Calculated properties

rVV10 run on hexagonal vanadium diboride finished: isotropic shear modulus = 239 GPa, isotropic Young's modulus = 559 GPa, isotropic Poisson's ratio = 0.171, elastic constant C11 = 675 GPa, elastic constant C12 = 119 GPa, elastic constant C13 = 128 GPa; vs experiment: Young's modulus = 510 GPa
BEEF-vdW run on half-Heusler TiCoSb [F-43m] finished: elastic constant C33 = 252 GPa, elastic constant C44 = 67.3 GPa, elastic constant C66 = 67.3 GPa
revPBE+D3 run on ilmenite cobalt(II) titanate (remark: D3 may have made this false; the highest polar mode's) finished: TO phonon at Γ = 639 cm⁻¹
DFT (PBE) run on pyrite-type NiSe2 [Pa-3] finished: spin moment of Ni = 0.00 μB
AM05 run on MgNi3C [Pm-3m] finished: longitudinal speed of sound = 6.49 km/s, transverse speed of sound = 3.10 km/s, Debye temperature = 459 K; vs experiment: Debye temperature = 287 K (cubic anti-perovskite)
r²SCAN+rVV10 run on covellite copper monosulfide [P63/mmc] (remark: without LO-TO splitting) finished: highest zone-center phonon = 454 cm⁻¹; vs experiment: CuS (hexagonal, P63/mmc): highest zone-centre phonon = 474 cm⁻¹ (film, Raman spectroscopy)
AM05 run on GaMo4S8 [F-43m] finished: magnetic moment = 0.08 μB per atom
HSEsol run on pyrite-type platinum diantimonide [Pa-3] finished: formation energy = -0.64 eV per atom; vs experiment: formation enthalpy = -161 kJ/mol (at 298 K, by direct synthesis calorimetry)
HSE06, corrected for spin-orbit coupling run on Li2WO3(TeO3) [P21/c] finished: theoretical least direct gap = 4.85 eV
vdW-DF-cx run on rock-salt RbI [Fm-3m] (remark: without LO-TO splitting) finished: highest zone-center phonon = 76 cm⁻¹; vs experiment: RbI (Fm-3m): highest zone-centre phonon = 76 cm⁻¹ (film, far-infrared transmission)
DFT (LDA) run on Cr2AlC MAX phase [P63/mmc] finished: isotropic shear modulus = 152 GPa, isotropic Young's modulus = 368 GPa, isotropic Poisson's ratio = 0.213, elastic constant C11 = 413 GPa, elastic constant C12 = 95.5 GPa, elastic constant C13 = 128 GPa; vs experiment: shear modulus = 116 GPa (211 MAX phase), Young's modulus = 288 GPa (sample of density 5.1 g/cm3), Poisson's ratio = 0.2
BEEF-vdW run on thio-LISICON Li4GeS4 finished: volume = 19.0 Å³ per atom; vs experiment: volume = 18.59 Å³/atom (diffraction)
HSE06, corrected for spin-orbit coupling run on Nd3Te4 [I-43d] (remark: 4f levels left out) finished: theoretical band gap = 0.00 eV
r²SCANh run on zinc-blende ZnSe [F-43m] finished: formation energy = -0.91 eV per atom; vs experiment: formation enthalpy = -163 kJ/mol, or -0.8447 eV/atom (298 K)
r²SCAN+D3 run on MnI2 [P-3m1] (remark: D3 may have made this false) finished: formation energy = -0.84 eV per atom; vs experiment: formation enthalpy = -59.3 kcal/mol (298 K)
HSE06+D3 run on chalcopyrite cadmium germanium arsenide [I-42d] finished: theoretical band gap = 0.71 eV; vs experiment: band gap = 0.53 eV (chalcopyrite, 298 K)
revPBE+D3 run on potassium hexaboride [Pm-3m] finished: volume = 10.5 Å³ per atom
hybrid DFT (HSE06) run on Pb4(BO3)2(SO4) [P21/c] finished: lattice constant a = 7.045 Å, lattice constant b = 16.062 Å, lattice constant c = 9.583 Å
LAK run on α-tin(II) sulfide finished: lattice constant a = 11.955 Å, lattice constant b = 3.992 Å, lattice constant c = 4.813 Å; vs experiment: a = 11.19, b = 3.98, c = 4.33 Å (295 K, synchrotron powder XRD, on the paper's own axes)
PBE0 run on W18O49 [P2/m] finished: volume = 13.1 Å³ per atom; vs experiment: volume = 13.13 Å³/atom (diffraction)
revPBE run on anatase titania [I41/amd] (remark: the highest polar mode's) finished: TO phonon at Γ = 381 cm⁻¹
SCAN run on B1 sodium bromide finished: TO phonon at Γ = 146 cm⁻¹; vs experiment: zone-centre TO phonon = 134 cm⁻¹ (infrared reflectivity oscillator fit)
G0W0@HSE06 run on manganese phosphorus trisulfide [C2/m], at the r2SCAN+rVV10 geometry finished: theoretical band gap = 3.69 eV; vs experiment: band gap = 3.0 eV (monoclinic)
DFT (PBEsol) run on pyrochlore Y2Ti2O7 [Fd-3m] (remark: the highest polar mode's) finished: TO phonon at Γ = 530 cm⁻¹